First-principles data

## cubic dicalcium stannide
r2SCAN results
second-order elastic constant C11: 69.7 GPa
second-order elastic constant C12: 14.9 GPa
second-order elastic constant C44: 20.9 GPa

## GaSiY [Imma]
r2SCAN results
reflectance (λ = 450 nm): 51 %
reflectance (λ = 550 nm): 57 %
reflectance (λ = 633 nm): 59 %
reflectance (λ = 650 nm): 59 %

## Al₂Cl₈Pd [P2₁/c]
r2SCAN+rVV10 shifted to the HSE06 gap results
photon energy at which the direct absorption coefficient reaches 1 μm⁻¹: 3.13 eV
calculated onset–gap separation (E_onset − E_gap): 0.03 eV
photon energy at which the direct absorption coefficient reaches 10 μm⁻¹: 4.12 eV
589 nm absorption coefficient due to k-conserving transitions: 0.00 per μm
ideal solar conversion efficiency of a 0.5 micron thick PV cell without phonon-assisted absorption: 1.7 %

## Al2S3 [I41/amd]
HSE06 results
calculated band gap: 2.59 eV
experimental value: Al2S3 (P61): band gap = 4.1 eV

## C₇H₈N₄S [P2₁]
r2SCAN+rVV10 results
average Bader volume per C atom: 8.7 Å³
average Bader volume per H atom: 6.0 Å³
average Bader volume per N atom: 13.8 Å³
average Bader volume per S atom: 28.6 Å³

## CrLa₆S₁₄Sn₂ [P1]
r2SCAN results
formation enthalpy: -1.87 eV/atom

## LiPaNS [R-3m]
r2SCAN results
in-plane electron effective mass m*ab: 3.0 m₀
electron effective mass along c: 23 m₀

## SrLa6Te8 [Fm-3m]
r2SCAN+rVV10 results
dNN(La–Te): 3.23 Å
dNN(Sr–Te): 3.30 Å

## GeSbV₆ [Pm3̄]
r2SCAN results
reflectance (λ = 450 nm): 58 %
reflectance (λ = 550 nm): 60 %
reflectance (λ = 633 nm): 63 %
reflectance (λ = 650 nm): 63 %

## Ac₂Na₃NdTe₆ [C2/m]
r2SCAN+rVV10 shifted to the HSE06 gap results
principal index of refraction at λ = 589 nm with vibration direction 36° from c: 2.70
principal refractive index at 589 nm (47° from a): 2.88
refractive index at 589 nm for light polarized along b: 2.89

## AcInLaN₃ [P2₁/m]
HSE06 results
calculated band gap: 1.75 eV

## strontium titanium trioxide [Imma]
r2SCAN results
electron effective mass along a: 0.69 m₀
electron effective mass along c: 0.69 m₀
electron effective mass me* along the b direction: 0.76 m₀
experimental value: SrTiO3 (Pm-3m): electron mass = 1.5 mₑ (a cyclotron mass, at a low temperature, by quantum oscillations, on electron-doped single crystals); SrTiO3 (phase not stated): electron mass = 5.1 m_e (7.5e+19 carriers per cm³, 4.2 K, density-of-states, all ellipsoids, n-type hydrogen-reduced, magnetic susceptibility)

## GaZn [Cmcm]
r2SCAN results
formation enthalpy: 0.05 eV/atom

## ClF₃RbSb [P1̄]
r2SCAN shifted to the HSE06 gap results
principal refractive index at 589 nm (49° from a): 1.63
real part of the refractive index at 589 nm with the electric field 6° off the b axis: 1.75
principal index of refraction at λ = 589 nm with vibration direction 34° from c: 1.77

## Hf₂Ni₃Ti [Pmmn]
r2SCAN results
hafnium 5d occupation number per atom: 3.1
DOS-weighted average of E − EF over occupied Hf 5d states: -2.56 eV
titanium 3d occupation number per atom: 3.0
DOS-weighted average of E − EF over occupied Ti 3d states: -2.51 eV
nickel 3d occupation number per atom: 8.8
DOS-weighted average of E − EF over occupied Ni 3d states: -2.68 eV

## francisite-type ClCu₃ErO₈Se₂
r2SCAN+U results
dNN(Se–O): 1.71 Å
dNN(Cu–O): 1.89 Å
dNN(Er–O): 2.26 Å
dNN(Cu–Cl): 2.99 Å